CoN2 (Pnnm) by r2SCAN => bulk elastic modulus 274 GPa; vs measured: bulk modulus = 216 GPa (in situ high-pressure X-ray diffraction)
SnNbS₂ (P2₁/c) by r2SCAN+rVV10 => bulk elastic modulus 63 GPa
RaCd₂As₂ (P3̄m1) by r2SCAN+rVV10 => bulk elastic modulus 51 GPa
Pd4AsSe7 (P21) by r2SCAN => bulk elastic modulus 53 GPa
Bi₁₂O₁₆(AsO₄) (I23) by r2SCAN+rVV10 => bulk elastic modulus 62 GPa
LiAgZn14 (Amm2) by r2SCAN => bulk elastic modulus 87 GPa
BaPt4Cu (P-6m2) by r2SCAN => bulk elastic modulus 152 GPa
Cd2TeO5 (C2/c) by r2SCAN => bulk elastic modulus 126 GPa